Calculated properties

[r2SCAN] LiInSeS [I212121]: formation enthalpy = -1.10 eV per atom
[PET-OMAD-S (machine-learned potential)] SrZrN2 [R-3m]: Voigt–Reuss–Hill shear modulus = 114.9 GPa, Young's modulus (Voigt–Reuss–Hill average) = 275.8 GPa, C11 = 312.8 GPa, C12 = 83.10 GPa, C13 = 62.57 GPa, C33 = 337.5 GPa
[GFN1-xTB (tight binding)] SnGe12Si3 [P3m1], -3% biaxial strain in the (0001) plane: V/N = 23.4 Å^3/atom
[r2SCAN+SOC] Pb4CdSTe4 [R-3m], -1.6% biaxial strain in the (0001) plane: theoretical bandgap energy = 0.24 eV
[HSE06] potassium telluride [P4/nmm]: V/N = 42.3 Å^3/atom [observed: K2Te (Fm-3m): volume = 45.15 Å³/atom (diffraction)]
[r2SCAN+D3(BJ)] Ti4S2Se5Te [P3m1]: minimum optical phonon frequency ω_min at the Γ point (imaginary modes negative) = 20.41 cm^-1
[r2SCAN+D3(BJ)] TiMo3S4Te4 [P3m1], -0.5% uniaxial strain along [11-20]: minimum optical phonon frequency ω_min at the Γ point (imaginary modes negative) = 16.04 cm^-1
[PBEsol] TaWNb2C4 [Pmm2]: K0 = 319 GPa
[r2SCAN-L] YSc2Pd3 [P4/mmm]: electronic density of states near the Fermi level (within about 0.2 eV) = 0.645 states/eV per atom
[N12] RbAu3Si [R3m], +1.5% biaxial strain in the (11-20) plane, other dimensions held: minimum optical phonon frequency ω_min at the Γ point (imaginary modes negative) = 35.94 cm^-1
[MACE-MPA-0 (machine-learned potential)] HfRuCoGa [F-43m]: longitudinal wave velocity of the polycrystalline aggregate = 5.103 km/s, isotropic aggregate VS = 2.672 km/s, elastic Debye temperature θD = 364.1 K
[SevenNet-l3i5 (machine-learned potential)] CaBiS2Cl [C2/m]: Voigt–Reuss–Hill shear modulus = 11.98 GPa, Young's modulus (Voigt–Reuss–Hill average) = 30.88 GPa, Hill-averaged Poisson ratio = 0.289, longitudinal wave velocity of the polycrystalline aggregate = 3.089 km/s, isotropic aggregate VS = 1.682 km/s, elastic Debye temperature θD = 185.4 K
[PBEsol] KTlH2F4 [I422] (remark: without LO-TO splitting): maximum zone-center phonon frequency (no LO-TO splitting) = 1524 cm^-1
[PBEsol] Cd2Mg2SSe3 [Amm2]: V/N = 26.2 Å^3/atom
[rVV10] Zr2S3Te [P3m1], +1% biaxial strain in the (0001) plane, other dimensions held: electronic density of states near the Fermi level (within about 0.2 eV) = 0.263 states/eV per atom, energy relative to the unstrained structure = 1.760 meV per atom, ⟨σ∥⟩ (tension positive) = 1.191 GPa
[r2SCAN] Mg4Si3GeN8 [P1]: longest Si–neighbour distance in the first coordination sphere = 1.766 Å
[PBEsol] Ba2Ga2TaNbO10 [P-1]: static dielectric constant κ = 29.2
[r2SCAN+D3(BJ)] beryllium selenide [P4/nmm]: V/N = 18.4 Å^3/atom
[r2SCAN] Cu2CdSnTe4 [I-42m], +0.8% uniaxial strain along [001]: energy relative to the unstrained structure = 0.210 meV per atom, applied uniaxial stress (σ > 0 for tension) = 0.287 GPa
[HSE06] LiCa4P3N6 [Im-3m]: V/N = 14.9 Å^3/atom
[PBEsol] defect zinc-blende Si3P4: longitudinal wave velocity of the polycrystalline aggregate = 7.438 km/s, isotropic aggregate VS = 4.564 km/s, elastic Debye temperature θD = 570.4 K
[LAK] B2 nickel monoaluminide [Pm-3m]: electronic density of states near the Fermi level (within about 0.2 eV) = 0.432 states/eV per atom, average vF = 6.717 10⁵ m/s
[r2SCAN] rhombohedral nickel subsulfide: electronic density of states near the Fermi level (within about 0.2 eV) = 0.394 states/eV per atom
[HSE06] ScSnTe [P4/nmm], -1% biaxial strain in the (001) plane: theoretical bandgap energy = 0.00 eV
[HSE06] AlRh [Cmmm]: electronic density of states near the Fermi level (within about 0.4 eV) = 0.215 states/eV per atom
[PBEsol] SrZn2GaGe [Imm2]: K0 = 60 GPa
[PBEsol] Al3BP3N [Pmm2]: V/N = 15.5 Å^3/atom
[r2SCAN] Nb2Pd [Fmmm]: lattice parameter a = 3.593 Å, lattice parameter b = 4.298 Å, c = 13.04 Å, D_calc = 9.638 g/cm3, mean nearest-neighbour distance = 2.781 Å, shortest center-to-vertex distance in the Nb coordination polyhedron = 2.781 Å
[PBEsol] TiNb2AlC2 [P3m1]: ρ(300 K) = 33.1 μΩ cm
[PBEsol] Rb2YGaBr6 [R-3]: V/N = 35.7 Å^3/atom
[r2SCAN] BaAu [P63/mmc]: ρ(300 K) = 28.1 μΩ cm
[DSH] Mg6TiO8 [Fm-3m], +1.5% uniaxial strain along [001], other dimensions held: theoretical bandgap energy = 7.71 eV